First-principles data

Formula, Symmetry, observed, Theory, Longitudinal elastic wave velocity [km s⁻¹], Transverse sound velocity v_t [km s⁻¹], Θ_D [K]
RuIn3, P4_2/mnm, "Debye temperature = 258 K (single crystal, calorimetric, specific heat)", optB86b-vdW, 4.38, 2.48, 289
Al, Fm-3m, "longitudinal speed of sound = 6.42 km/s (polycrystal, 295 K), transverse speed of sound = 3111 m/s (293 K), Debye temperature = 420 K (approximate value)", BEEF-vdW, 6.83, 3.51, 461
zirconium silicon sulfide, P4/nmm, -, DFT-LDA, 7.42, 4.44, 575
PtTe, R-3m, -, revPBE+D3, 3.34, 1.66, 191
mercury chromium selenide, Fd-3m, "Debye temperature = 540 K (spinel, high temperature range)", vdW-DF-cx, 3.92, 1.83, 216
cerium hexaboride, Pm-3m, "Debye temperature = 381 K (298 K, from elastic constants)", BLYP, 8.18, 5.00, 734
chalcopyrite CdGeAs2, I-42d, "longitudinal speed of sound = 3.78 km/s, Debye temperature = 257 K (chalcopyrite, 4.2 K, from elastic constants)", optB86b-vdW, 4.13, 2.23, 249
L21 Pd2HfAl, -, "Debye temperature = 177 K (cubic Heusler, calorimetric, heat capacity)", revPBE, 4.10, 1.35, 178
Ba2BiFeS5, Pnma, -, BLYP, 3.21, 1.85, 196
C-type yttrium(III) oxide, -, "longitudinal speed of sound = 6.88 km/s (at room temperature, by a pulse-echo method, on a polycrystal), transverse speed of sound = 3.609 km/s (cubic, polycrystal, 298 K, resonance), Debye temperature = 460 K (bixbyite)", revTPSS, 6.70, 3.54, 477
LaV2Al20, Fd-3m, "Debye temperature = 510 K (calorimetric, approximate value, specific heat)", revPBE+D3, 7.51, 4.53, 593
zinc-blende gallium antimonide, -, "longitudinal speed of sound = 4.3 km/s, transverse speed of sound = 2.52 km/s, Debye temperature = 265 K", PBE+D3, 4.07, 2.36, 252
boron subphosphide, R-3m, "Debye temperature = 1160 K (boron carbide type, from elastic constants, sound velocities)", AM05, 13.2, 8.52, 1356
pyrite iron disulphide, -, "longitudinal speed of sound = 8.1 km/s (pyrite, isotropic polycrystalline average), transverse speed of sound = 5.166 km/s (pyrite), Debye temperature = 645 K (pyrite, calorimetric)", PBE+D3, 8.41, 5.33, 743
LaTi2Al20, Fd-3m, -, DFT (PBE), 7.18, 4.35, 551
calcium magnesium silicide, Pnma, -, optB86b-vdW, 6.92, 4.30, 499